When PbSnO2S [P4/mmm] is calculated with MACE-MPA-0 (machine-learned potential), the E_form is -0.96 eV per atom.
When MgZnO2 [P3m1] is calculated with r2SCAN+D3(BJ) (remark: doubtful: it includes the strain energy of another functional's geometry), the E_form is -2.32 eV per atom.
When O2Si [#139] is calculated with DFT-PBE, the E_form is -2.68 eV per atom. As measured, O2Si (phase not stated) has a formation enthalpy of -910.9 kJ/mol (298.15 K, solid).
When CN2Nb2Ta [#5] is calculated with PET-OMat-S (machine-learned potential), the E_form is -0.91 eV per atom.
We ran DFT (LDA) on fluorite CdF2 [Fm-3m] (remark: doubtful: it includes the strain energy of another functional's geometry) and found that its E_form is -2.38 eV per atom. As measured, it has a formation enthalpy of -700 kJ/mol, or -2.42 eV/atom (298 K, thermochemical tables).
We ran DFT-PBE on LuEr2Mn2Si3 [Cmcm] and found that its E_form is -0.64 eV per atom.
When HgPbSc4 [#187] is calculated with DFT (LDA) (remark: doubtful: it includes the strain energy of another functional's geometry), the E_form is -0.46 eV per atom.
We ran DFT (LDA) on AgBiISb [#160] and found that its E_form is -0.19 eV per atom.
When Ba2S6TiV [#164] is calculated with DFT-PBE, the E_form is -1.69 eV per atom.
We ran DFT-PBE on MnSi [#216] and found that its E_form is 0.71 eV per atom. In the lab, MnSi (P213) shows a formation enthalpy of -14.48 kcal/mol (298 K).
When CuAu-ordered GaInP2 is calculated with PET-OMAD-S (machine-learned potential), the E_form is -0.28 eV per atom.
We ran PET-OMat-S (machine-learned potential) on PdCo3GeSi3 [R3] and found that its E_form is -0.41 eV per atom.
When GaIn7N8 [#25] is calculated with SevenNet-0 (machine-learned potential), the E_form is 0.00 eV per atom.
We ran SevenNet-0 (machine-learned potential) on LiMg14Sn [#38] and found that its E_form is -0.04 eV per atom.
When Na2WSe4 [P-62m] is calculated with AM05 (remark: doubtful: it includes the strain energy of another functional's geometry), the E_form is -0.49 eV per atom.
When SnZn3O4 [P4/mmm] is calculated with DFT-PBEsol, the E_form is -1.08 eV per atom.